Crystal	Symmetry	Case	Method	Calculated band gap [eV]	measured
orthorhombic SbAl₂PAs₂	Imm2, orthorhombic	-	PBEsol+D3(BJ)	0.00	-
tetragonal Ga₂AlAs₃	I-4m2, tetragonal	+3% uniaxial strain along [110], other dimensions held	TPSS	0.65	-
trigonal YAlGaN₃	P3m1, trigonal	on the lattice of YScGaN3	PBE	1.16	-
ZrSiC2	P63mc	+1.5% biaxial strain in the (0001) plane	PBE0	2.29	-
cubic Sr₂TiSnO₆	Fm-3m, cubic	+1% uniaxial strain along [110]	PBEsol	3.14	-
half-Heusler ScPdSb	F-43m, cubic	-	GW (G0W0@PBEsol)	0.45	band gap = 0.23 eV
μ-Ta₇Fe₆	-	-	PBE	0.00	-
Ni4N	P-43m	-	PBEsol	0.00	-
hexagonal KY₃S₃TeSe	P-6, hexagonal	-	HSE06@PBE	1.83	-
orthorhombic MoVN₂	Pmm2, orthorhombic	on the lattice of NbVN2	WC	0.00	-
orthorhombic TaNbV₂O₁₀	Amm2, orthorhombic	+2% biaxial strain in the (001) plane	TPSS	1.69	-
orthorhombic WMo₃S₈	Imm2, orthorhombic	-	r2SCAN	0.91	-